First-principles data

crystal, symmetry, system, functional, remark, result, experiment
TiNbAlC, P-6m2, +2% uniaxial strain along [0001], PET-MAD-S 1.6 (machine-learned potential), -, mean atomic volume 14 Å³/atom, -
WMoO6, Pmc21, +0.5% biaxial strain in the (001) plane, rev-vdW-DF2, -, directional harmonic mean hole mass ⟨1/mh*⟩⁻¹ 1.761 m0; E_strained − E_unstrained 0.538 meV/atom; ⟨σ∥⟩ (tension positive) 1.457 GPa, -
Ba₇CaZr₈O₂₄, #221, -, MACE-MPA-0 (machine-learned potential), -, enthalpy of formation -3.4 eV atom⁻¹, -
SnZnO2, P4mm, -, PBE0@PBE, -, calculated VBM–CBM gap 2.9 eV, -
Ge₂SnSiO₈, #1, "-2.25% biaxial strain in the (001) plane, other dimensions held", HSE06@PBE, -, calculated VBM–CBM gap 5.1 eV, -
AgCu₃V₂F₁₂, #65, -, PBE+U, -, enthalpy of formation -2.3 eV atom⁻¹, -
In₂Ga₄P₅As, #8, -3.6% uniaxial strain along [100], revPBE, doubtful, electron effective mass 0.30 m0, -
MgCdZnO₃, #156, +1% biaxial strain in the (0001) plane, PBEsol, -, (0001) out-of-plane strain -1.119 %, -
ordered Sn₀.₀₆₂₅Si₀.₂₅Ge₀.₆₈₇₅, #6, +2% biaxial strain in the (010) plane, r2SCAN, -, distance from silicon to the furthest atom in its first coordination sphere 2.594 Å; (010) out-of-plane strain -0.752 %, -
RbZn₄As₃, #123, +1.6% uniaxial strain along [110], HSE06, -, calculated minimum vertical band gap 0.631 eV, "unstrained RbZn4As3 (P4/mmm): band gap = 0.58 eV (polycrystal, Arrhenius fit of intrinsic resistivity above 595 K)"
ScGaAl₆N₈, #12, +1.5% biaxial strain in the (100) plane, PBEsol, -, electron effective mass 0.67 m0, -
MgZnNF, #187, -3% biaxial strain in the (0001) plane, PBE, -, E_strained − E_unstrained 20.28 meV/atom; ⟨σ∥⟩ (tension positive) -8.908 GPa, -
In₃GaTe₂Se₂, -, "2D sheet, +2% uniaxial strain in its plane, at right angles to a shortest lattice vector, other dimensions held", HSE06, -, electron affinity (EA) 4.1 eV, -
Rb₂Fe₃ZrF₁₂, #12, -, r2SCAN, -, total magnetic moment per atom 0.2 Bohr magnetons per atom, -
Mn6IrPd, P-6m2, -, PBE, doubtful, enthalpy of formation -0.1 eV atom⁻¹, -
AgPtFeF₆, #163, -, PBE+U, -, largest on-site spin moment 4.310 μ_B, -
cubic indium monophosphide, #216, -, r2SCAN+D3(BJ), -, K0 71 GPa, bulk modulus = 71 GPa (from measured elastic constants)
Fe₃CoMn₂, #156, -, PBEsol, -, average DOS within approximately ±0.2 eV of the Fermi level 1.334 states/eV per atom, -
LiGaV₂O₇, #5, -, r2SCAN, -, largest on-site spin moment 0.000 μ_B, -
CaB6, Pm-3m, -, PET-MAD-S 1.6 (machine-learned potential), -, frequency of the lowest Γ-point optical mode (negative values denote imaginary frequencies) 172.0 cm^-1, -
Heusler MnNi2Sb, Fm-3m, -, PET-OMat-S (machine-learned potential), -, mean atomic volume 14 Å³/atom, volume = 13.50 Å³/atom (diffraction)
carbon, -, 2D sheet, PBE+D3(BJ), -, workfunction 4.2 eV, -
LiPSe₂, #9, +1.6% biaxial strain in the (100) plane, HSE06@PBE, -, calculated minimum vertical band gap 1.828 eV, -
ordered PbS₀.₂Te₀.₈, #139, -, r2SCAN, doubtful: it includes the strain energy of another functional's geometry, enthalpy of formation -0.5 eV atom⁻¹, -